Simulation summary

Compound & Space group & Case & Method & Remark & Highest zone-center phonon frequency [cm⁻¹] & experimental value \\
\hline
AlSb & Pmmn, No. 59 & -0.8% biaxial strain in the (100) plane & SevenNet-0 (machine-learned potential) & without LO-TO splitting & 192 & unstrained AlSb (F-43m): highest zone-centre phonon 319 cm⁻¹ (infrared reststrahlen reflectivity) \\